Computed values

crystal; space group; case; theory; remark; result
SnSb4O12; Pbcn, orthorhombic; -; r²SCAN, on the structure from r²SCAN, of the electrons alone, at long wavelengths; -; "refractive index in r2SCAN 1.836; birefringence in r2SCAN 0.093"
Ti2ScO5; C2/c, monoclinic; pH: 7; a Pourbaix diagram (r²SCAN, with tabulated energies of ions and oxides); -; "driving force to decompose in water at pH 7 and 1.23 V 0.25 eV per atom; share of its atoms other than O and H that dissolve or leave as gas at pH 7 and 1.23 V 0.00 %; volume of the solids with oxygen that it turns into at pH 7 and 1.23 V, over its own 1.1"
WYC2; Pnma, orthorhombic; pH: 7; a Pourbaix diagram (r²SCAN, with tabulated energies of ions and oxides); -; "driving force to decompose in water at pH 7 and 1.23 V 6.37 eV per atom; share of its atoms other than O and H that dissolve or leave as gas at pH 7 and 1.23 V 62 %; volume of the solids with oxygen that it turns into at pH 7 and 1.23 V, over its own 1.4"
PdTmP; Pnma, orthorhombic; -; r²SCAN+rVV10; 4f levels left out; computed band gap 0.0 eV